Simulation summary

Within rev-vdW-DF2, GaIn3O6 (space group R3, no. 146) is found to have a calculated band gap of 1.1 eV.
Br2FNa (space group P4/mmm, no. 123) (at 1.5 GPa) was studied in r2SCAN+D4, where its volume equals 22 Å³/atom.
Within PBE+U, Ba5V2Cr3O14 (space group P3m1) is found to have a lattice constant a of 5.819 Å and a lattice constant c of 12.20 Å.
Within LAK, cadmium monoantimonide (CdSb) (space group Pbca, no. 61) (+1.5% biaxial strain in the (001) plane) is found to have an energy relative to the unstrained cell of 2.568 meV/atom and a mean in-plane stress, positive in tension of 0.935 GPa.
Within GGA-PBEsol, cubic silver tantalate (-1% biaxial strain in the (001) plane) (remark: doubtful) is found to have a hole mass (harmonic mean over directions) of 1.596 m_e.
Within GGA-PBE, sulphur (S) (space group P3_121, no. 152) (remark: doubtful: it relaxed to a cell whose proportions differ from the given one's by over 8%) is found to have a mean electron mass of 1.43 m_e.
Within GGA-PBEsol, In2N2Sr3Zr3 (space group P-4m2, no. 115) is found to have an energy of formation of -0.6 eV/atom.
In4S3Se3 (space group P2/m, no. 10) (-3% biaxial strain in the (001) plane) was studied in r2SCAN+D4, where its calculated smallest direct gap equals 0.519 eV.
CoGeRuSi (space group Pmn2_1, no. 31) was studied in GGA-PBE, where its density of states within about 0.2 eV of the Fermi level equals 0.548 states/eV per atom, its spin polarisation near the Fermi level equals -13.43 % and its largest spin moment on one atom equals 0.476 μB.
Within r²SCAN, Pb4Sb2S5Te2 (space group R-3m) (-0.8% uniaxial strain along [1-100]) is found to have a mean electron mass of 0.13 m_e.
HfS4Sn (space group P3m1, no. 156) was studied in HSE06@PBE, where its calculated smallest direct gap equals 2.509 eV.
Within DFT-LDA, InN8ScY6 (space group C2/m, no. 12) (remark: doubtful: it includes the strain energy of another functional's geometry) is found to have an energy of formation of -1.9 eV/atom.
AlAs4Ga2In (space group Cm, no. 8) (-1.5% uniaxial strain along [001]) was studied in GGA-PBE, where its hole mass (harmonic mean over directions) equals 0.112 m_e.
Within GGA-PBEsol, CoMoNi (space group I4mm, no. 107) (remark: doubtful: it includes the strain energy of another functional's geometry) is found to have an energy of formation of 0.1 eV/atom.
Within GGA-PBEsol, MgSb2Sn (space group R3m, no. 160) is found to have a volume of 34 Å³/atom.
As measured, NbAs (I41md) has a volume of 17.39 Å³/atom (diffraction). niobium monoarsenide (NbAs) (space group I4_1md, no. 109) was studied in GGA-PBE, where its volume equals 18 Å³/atom.
Within GGA-PBEsol, β-NaFeO2-type magnesium silicon nitride (+2.4% uniaxial strain along [010]) is found to have an energy relative to the unstrained cell of 3.846 meV/atom and a uniaxial stress, positive in tension of 4.787 GPa.
Within GGA-PBE, As2Ga7Sb5 (space group R3m, no. 160) is found to have an energy of formation of -0.2 eV/atom.
Zr2Ti2CrN5 (space group Immm) (+4.5% uniaxial strain along [100], other dimensions held) was studied in GGA-PBEsol, where its net moment equals 0.3 μB/atom.
In experiments on unstrained GaP (F-43m), the electron mass is 0.254 m_e. gallium(III) phosphide (GaP) (space group R-3m, no. 166) (-1.6% biaxial strain in the (10-10) plane) was studied in DFT-LDA (remark: doubtful), where its mean electron mass equals 0.25 m_e.
Se4SnTa (space group P2/m, no. 10) was studied in PBE+D3(BJ), where its density of states at the Fermi level equals 0.490 states/eV per atom.
Experiment gives MnS2 (Pa-3) a volume of 18.76 Å³/atom (diffraction). MnS2 (space group Fd-3m) was studied in GGA-PBE, where its volume equals 18 Å³/atom.
Within DFT-LDA, cobalt(II) niobate (CoNb2O6) (space group P4_2/mnm, no. 136) is found to have a net moment of 0.3 μB/atom.
GeNi4Si3Zr4 (space group Pm, no. 6) was studied in r²SCAN (remark: doubtful: it includes the strain energy of another functional's geometry), where its energy of formation equals -0.9 eV/atom.
Within GGA-PBE, GeO8Ti3 (space group Cmmm, no. 65) is found to have a density of 4.552 g/cm³, a mean distance to the nearest neighbour of 1.940 Å, a lattice constant a of 6.508 Å, a lattice constant b of 6.518 Å, a lattice constant c of 5.921 Å and a mean distance from the Ti site to its 6 nearest neighbours of 1.973 Å.
SSe2V2 (space group P-3m1, no. 164) (at 4 GPa) was studied in DFT-LDA, where its net moment equals 0.0 μB/atom.
Mg6S5Se (space group P3m1) (-1% biaxial strain in the (10-10) plane) was studied in PBE0@PBE, where its calculated band gap equals 4.5 eV.
SiTe6Ti2 (space group C2/m, no. 12) was studied in rev-vdW-DF2, where its volume equals 28 Å³/atom.
Within GGA-PBE, an isolated sheet of tantalum(IV) sulfide (TaS2) (-0.75% biaxial strain in its plane) is found to have a work function of 5.9 eV.
Ba2YTaO6 (space group P4/mmm) was studied in GGA-PBEsol, where its energy of formation equals -3.2 eV/atom.
STeW (space group R3m, no. 160) (at 2 GPa) was studied in PBE+D3(BJ), where its calculated band gap equals 0.4 eV.
CaO2Sn (space group P4mm, no. 99) (on the lattice of PbSnO2) was studied in PBE0@PBE, where its calculated band gap equals 3.1 eV.